Within PBE, scandium gallium nitride (Sc4GaN5) (space group R-3m) (on the lattice of Sc4InN5) is found to have a theoretical minimum vertical band gap of 1.399 eV.
Within HSE06, 4H-SiC (space group P63mc) (+0.8% uniaxial strain along [1-100]) is found to have a theoretical electronic band gap of 3.15 eV. Experimentally, unstrained SiC (4H, P63mc) has a band gap of 3.2 eV (300 K).
cubic Cs3AlF6 (space group Fm-3m) (+1% uniaxial strain along [110], other dimensions held) was studied in PBEsol (remark: without LO-TO splitting), where its highest optical phonon frequency at Γ equals 549 cm⁻¹.
Within PBEsol, Pt3Pd intermetallic (space group Cmmm) is found to have a theoretical electronic band gap of 0.00 eV.
Within GFN1-xTB (tight binding), GeSi3 (space group Imm2) (+0.5% biaxial strain in the (010) plane) (remark: without LO-TO splitting) is found to have a highest optical phonon frequency at Γ of 430 cm⁻¹. When Si0.75Ge0.25 (diamond-type random alloy, Fd-3m) is measured, the highest zone-centre phonon is 502 cm⁻¹ (film, 300 K, Raman scattering).
cobalt manganese telluride (CoMn3Te4) (space group C2/m) was studied in optB88-vdW (remark: doubtful: it includes the strain energy of another functional's geometry), where its ΔEf equals 0.05 eV/atom.
Within PBEsol, Cu3Sn2Sb2 (space group Cm) is found to have a near-Fermi-level density of states (DOS, window half-width ≈ 0.2 eV) of 0.376 states/eV per atom.
An isolated sheet of PtSTe was studied in HSE06 (remark: doubtful: this k-mesh is coarse for a metal), where its work function equals 4.04 eV.
Mn6Co2CN (space group P4/mmm) was studied in revPBE, where its net spin moment equals 1.91 μB per atom.
Within r²SCAN, Si2GeSn (space group P3m1) (-1.5% biaxial strain in the (0001) plane) is found to have a theoretical electronic band gap of 0.00 eV.
Within PBEsol, NbNiCo2 (space group P4/mmm) (on the lattice of NbRhCo2) is found to have a net spin moment of 0.19 μB per atom.
KBe2BO3F2 (space group R32) (+1.6% uniaxial strain along [11-20], other dimensions held) was studied in PET-OMat-S (machine-learned potential), where its strain energy per atom equals 1.980 meV per atom and its applied uniaxial stress (σ > 0 for tension) equals 3.189 GPa.
Within r²SCAN, CaOs4Sb12 skutterudite is found to have a near-Fermi-level density of states (DOS, window half-width ≈ 0.4 eV) of 0.512 states/eV per atom.
TiNb3C2N2 (space group P3m1) was studied in PBE, where its atomic volume equals 11.0 Å³ per atom.
titanium niobium oxide (TiNbO4) (space group Pmma) (-2.25% uniaxial strain along [010]) was studied in PBEsol, where its atomic volume equals 17.9 Å³ per atom.
Within r²SCAN, InGa3Te2Se2 (space group P3m1) (at 4 GPa) is found to have a theoretical minimum vertical band gap of 0.503 eV.
Within HSE06@PBE, Cd3Zn3S4Se2 (space group P3m1) is found to have a theoretical electronic band gap of 1.53 eV.
cesium nickel manganese fluoride (Cs2Ni3MnF12) (space group R-3m) was studied in PBE+U, where its length of lattice vector a equals 7.329 Å and its lattice parameter c equals 18.33 Å.
rubidium nickel telluride (Rb2NiTe2) (space group Immm) (+3% shear strain between [100] and [010]) was studied in PET-MAD-S 1.6 (machine-learned potential), where its lowest q = 0 optical phonon frequency ν_opt (minus sign if imaginary) equals 42.50 cm⁻¹.
Within PBEsol, TaCu intermetallic (space group Pm-3m) is found to have a theoretical electronic band gap of 0.00 eV.
PdCuIn intermetallic (space group P3m1) was studied in PBEsol, where its ΔEf equals -0.20 eV/atom.
Within PBE, CdZn3 intermetallic (space group Pmm2) (-0.8% uniaxial strain along [010]) is found to have a longest Zn–neighbour distance in the first coordination sphere of 3.383 Å and an average transverse strain of 0.366 %.
hafnium zirconium aluminum carbide (HfZrAl3C4) (space group P-6m2) was studied in PBEsol, where its length of lattice vector a equals 3.326 Å, its lattice parameter c equals 22.04 Å, its ρ equals 6.269 g/cc and its avg. NN distance rNN equals 2.096 Å.
CdZnSnO4 (space group Imma) (-4.5% uniaxial strain along [100], other dimensions held) was studied in PBEsol (remark: doubtful), where its strain energy per atom equals 16.12 meV per atom.
Within PBE, niobium molybdenum chromium nitride (NbMo2CrN4) (space group P2/m) is found to have a near-Fermi-level density of states (DOS, window half-width ≈ 0.2 eV) of 0.534 states/eV per atom, a spin polarization near the Fermi level of 1.83 % and a maximum atom-resolved spin moment of 0.732 μB.
Within HSE06@PBE, an isolated sheet of MoW3S2Se6 (remark: doubtful) is found to have an ionization energy of 5.27 eV.
tetragonal BaO2 (space group I4/mmm) was studied in GW (G0W0@PBE), where its theoretical minimum vertical band gap equals 3.971 eV.
MgCd2ZnS4 (space group P3m1) was studied in r²SCAN, where its ΔEf equals -1.03 eV/atom.
barium calcium iridium oxide (BaCaIrO4) (space group I4mm) was studied in MACE-MPA-0 (machine-learned potential), where its atomic volume equals 14.5 Å³ per atom.
Hf3P2S3 (space group P-62m) was studied in PET-OMat-S (machine-learned potential), where its C11 equals 231.6 GPa, its C12 equals 111.4 GPa, its C13 equals 31.00 GPa, its C33 equals 152.2 GPa and its C44 equals -32.85 GPa.
Cr6GaBi intermetallic (space group P-6m2) was studied in SevenNet-0 (machine-learned potential), where its C11 equals 164.9 GPa, its C12 equals 89.48 GPa, its C13 equals 91.14 GPa, its C33 equals 230.1 GPa and its C44 equals -22.82 GPa.
magnesium cobalt oxide (MgCoO2) (space group R-3m) was studied in PBEsol, where its ΔEf equals -1.72 eV/atom.